DFT results

| Crystal | Space group | Case | Functional | Remark | Result | observed |
|---|---|---|---|---|---|---|
| YbPtGe(101) surface | Pnma | - | r2SCAN+rVV10 | - | surface energy 1.29 J/m² | - |
| Σ5(310) Cu boundary containing B solute | - | - | VASP (PBEsol) | - | work of separation 3.56 J/m²; segregation energy -1.49 eV per solute; segregation energy of the least bound solute -1.49 eV; boundary expansion 0.497 Å | - |
| tantalum-doped MoS₂ with a dopant concentration of 10^19.6 cm⁻³, annealed at 675 °C after growth at 1000 °C, an anion share of 0.8 and a hydrogen partial pressure of 10^−4 bar | - | - | Our DFT code (r2SCAN) | hydrogen from H2 or its compound with the anion, whichever gives it the lower chemical potential | log10 of the holes per cm³ 19.21; log10 of the solubility per cm³ 20.81; supersaturation -0.756 eV | - |
| SrAl2Se4 | Cccm | - | HSE06 | - | calculated band gap 3.89 eV | - |
| GaAs:Si ([Si] = 1×10¹³ cm⁻³, ε = +0.3%) | - | - | effective-mass theory with HSE06 parameters and dopant level | - | binding energy 26.4 meV; rms radius 3.72 nm | - |
| LaLuSe3 | Cmcm | (021) surface | r2SCAN+rVV10 | - | surface energy 0.85 J/m² | - |
| Sr₄MgRe₂O₁₂ | R3̄ | - | r2SCAN with spin-orbit coupling | - | spin splitting at the valence edge in r2SCAN 0.000 meV; Rashba coefficient of the valence edge in r2SCAN 0.00 eV Å; spin splitting at the conduction edge in r2SCAN 0.000 meV; Rashba coefficient of the conduction edge in r2SCAN 0.00 eV Å; valley splitting of the valence edge in r2SCAN 0.000 meV | - |
| Sr(OH)Cl | P6₃mc | - | r2SCAN | - | binding energy of a hydrogen-like donor 218.68 meV; orbital radius of a hydrogen-like donor 5.8 Å; static permittivity that screens a point charge 6.3 | - |
| FeGa2 | Fddd | - | r2SCAN | - | net magnetic moment 0.00 μB per atom | - |
| Ca₂BiBr | R3̄m | - | r2SCAN+rVV10 | - | volume 32.2 Å³ per atom | - |
| ThOCl | R3̄m | - | r2SCAN+rVV10 | - | density 7.18 g/cm³; cohesive energy 6.72 eV/atom | - |
| LiMg5TaO8 | Immm | - | r2SCAN | - | density 4.71 g/cm³; energy above competing phases 71 meV/atom; cohesive energy 5.62 eV/atom | - |
| Ir₃Ru/Ir(111) system at a strain of +2% and a temperature of 200 °C | - | - | VASP (RPBE) | - | d-band centre -2.01 eV; lowest exchange energy with the second layer -0.29 eV; CO adsorption energy -1.67 eV; M-CO stretch of atop CO 504 cm⁻¹; C-O stretch of atop CO 2047 cm⁻¹ | - |
| C-polar (111) surface of zinc-blende SiC at −1% applied strain with CN at two-thirds of the sites and arsenic at the rest | - | - | VASP (PBE) | counted from the hydrogen-terminated face | added surface stress -6.73 N/m | - |
| NaNbN₂ | I4̄2d | - | r2SCAN | - | volume 15.6 Å³ per atom | - |
| GaSb, doped with 10^18.5 cm⁻³ Zn, grown at 700 °C with anion share 0 | - | - | VASP (PBEsol) | in holes, at the solubility limit | log10 of the doping limit per cm³ 20.55 | - |
| NiAs-type PdTe | - | - | r2SCAN | - | volume 21.7 Å³ per atom | volume = 21.17 Å³/atom (diffraction) |
| sample of GaAs grown at 800 °C (anion share 0.05) with 10^16.5 Zn and 10^15 O dopant atoms per cubic centimeter | - | - | VASP (PBEsol) | - | log10 of the holes per cm³ 17.18; log10 of the compensating charge per cm³ 14.85; supersaturation 0.519 eV | - |
| NV⁻ defect with three side carbon atoms in cubic SiC strained by (−1.2, −1.2, 0)% | - | - | VASP (PBE, k-mesh) | - | zero-phonon line 0.7860 eV; Huang-Rhys factor S 0.546 | - |
| CuGaS₂ with 10^19.3 beryllium dopant atoms per cubic centimetre, synthesized at 925 °C with the anion share set to 1 and the copper share to 1 | - | - | HSE (33% exact exchange) defect energies with mass action | - | log10 of the holes per cm³ 19.27; supersaturation -0.320 eV | - |
| 10^18 cm⁻³ Zn-doped GaSe from growth at 900 °C and anion share 1 | - | - | Our DFT code (r2SCAN) | - | log10 of the holes per cm³ 17.29; log10 of the compensating charge per cm³ 14.31; log10 of the solubility per cm³ 18.46; supersaturation -0.176 eV | - |
| ZrIr₄Pt₂Al₃ | P4/mmm | - | r2SCAN | - | formation energy -1.01 eV per atom | - |
| LaF₃ | P6₃/mmc | - | r2SCAN | - | formation energy -4.49 eV per atom | LaF3 (P-3c1): formation enthalpy = -421 kcal/mol, or -4.56 eV/atom (298 K) |
| Ni₃S₄ | P3̄m1 | - | PBE | - | volume 14.4 Å³ per atom | Ni3S4 (Fd-3m): volume = 15.10 Å³/atom (diffraction) |